Simulation summary

MoCu2B4 (space group Immm), uniaxial ε_[010] = +2.25%, ε_⊥ = 0
functional: DFT (PBEsol)
calculated band gap: 0.0 eV

TiVN2 (space group R-3m)
functional: SCAN
mean density of states in a window of roughly ±0.2 eV centred on E_F: 0.530 states/eV per atom
average band velocity magnitude at E_F: 4.712 10⁵ m/s

CsScCdCl6 (space group P312)
functional: r2SCAN0
calculated minimum direct energy gap: 6.310 eV

CdGe3Se2Te2 (space group R3m)
functional: r2SCAN meta-GGA
average volume per atom: 26 Å³/atom

C22H14N2 (space group P21/c), pressurized to 4 GPa
functional: HSE06+D3
CBM effective mass: 1.10 m_e

Lu3TiSn2N2 (space group P3m1)
functional: r2SCAN meta-GGA
incompressibility: 118 GPa

VMo2S4 (space group C2/m)
functional: r2SCAN meta-GGA
average volume per atom: 16 Å³/atom
expt.: volume 16.03 Å³/atom (diffraction)

scandium digermanide (ScGe2) (space group Cmcm), (001) in-plane biaxial strain of -1.6%
functional: PET-OMAD-S (machine-learned potential)
ΔE vs. the undeformed cell: 4.086 meV per atom
mean in-plane stress (negative in compression): -2.392 GPa

Ca2PdAu3Cd2 (space group P3m1), in the Ca2PdAu3In2 lattice
functional: vdW-DF3-opt2
calculated band gap: 0.0 eV

BaCa3Ge4O12 (space group Pm), (100) in-plane biaxial strain of -2.4%
functional: HSE06 hybrid DFT
calculated minimum direct energy gap: 3.310 eV

MgBe2Zn2S5 (space group R3m), R3m ordering, 10% unlike pairs
functional: HSE06 hybrid DFT
average volume per atom: 18 Å³/atom

LaTi2FeO6 (space group R3)
functional: vdW-DF-C09
net spin moment: 0.3 μB per atom

C54 titanium digermanide
functional: PBEsol+DMFT
largest lasting magnetic moment of any d shell in the paramagnetic regime: 0.084 μ_B
maximum short-time (τ = 0) d-shell moment: 1.637 μ_B
quasiparticle mass renormalisation: 1.115

hcp Al (space group P63/mmc), +0.8% uniaxial strain along [0001]
functional: r2SCAN meta-GGA
remark: doubtful: the k-mesh, or the interpolation on it, may be too coarse
length of lattice vector a: 2.819 angstrom
average nearest-neighbor distance: 2.819 angstrom
shortest Al nearest-neighbour distance: 2.819 angstrom
maximum distance from Al to its first-shell neighbors: 2.845 angstrom
⟨ε_⊥⟩: -0.078 %

TiFe2Cd (space group P4/mmm)
functional: r2SCAN meta-GGA
remark: doubtful
polycrystalline longitudinal sound velocity: 4.773 km s⁻¹
polycrystalline transverse sound velocity: 2.610 km s⁻¹
elastic-constant Debye temperature T_D: 350.3 K

CuFeCoSnGe (space group Pmma), spins up-down-up-down
functional: DFT (PBEsol)
largest single-site spin moment (m_max): 1.307 μ_B
mean density of states in a window of roughly ±0.4 eV centred on E_F: 0.749 states/eV per atom

Fe5Co3PtNi (space group P4mm), uniaxial ε_[110] = -1.5%, ε_⊥ = 0
functional: MACE-MPA-0 (machine-learned potential)
remark: doubtful: it relaxed to a cell whose proportions differ from the given one's by over 8%
ΔE vs. the undeformed cell: 2.740 meV per atom
uniaxial stress (+ tensile, − compressive): -4.857 GPa

Mn2PtNi6 (space group C2/m)
functional: r2SCAN meta-GGA
mean density of states in a window of roughly ±0.2 eV centred on E_F: 0.736 states/eV per atom
degree of spin polarisation around E_F: -63.10 %
largest single-site spin moment (m_max): 3.732 μ_B

CsRbBr2F4 (space group R-3m)
functional: DFT-LDA
remark: doubtful: it relaxed to a cell whose proportions differ from the given one's by over 8%
C13: 28.33 GPa
C33: 70.16 GPa
C44: 19.88 GPa
ν_VRH: 0.314
polycrystalline longitudinal sound velocity: 3.478 km s⁻¹
polycrystalline transverse sound velocity: 1.810 km s⁻¹

Cs2Hg2Te3 (space group C2/m)
functional: EV93
calculated minimum direct energy gap: 0.551 eV

SrRuFeO6 (space group P-31c)
functional: HSE06 hybrid DFT
remark: doubtful
directional harmonic mean hole mass ⟨1/m_h*⟩⁻¹: 4.921 m_e

In5CN4 (space group I4/m), +1.5% biaxial strain in the (110) plane
functional: DFT (PBEsol)
calculated band gap: 0.0 eV

SrGe3Te4 (space group Pm), on the lattice of BaGe3Te4
functional: SCAN0
lowest photon energy hν with α ≥ 10 μm⁻¹: 2.090 eV
spectral reflectance at 589 nm: 38.41 %
optical constant n at 589 nm: 4.198
absorption index k at 589 nm: 0.495
optical constant n at 193 nm: 1.449
absorption index k at 193 nm: 2.333

Cd3Pb3S2Se4 (space group P3m1)
functional: SevenNet-0 (machine-learned potential)
remark: without LO-TO splitting
highest Γ-point phonon frequency: 232 cm-1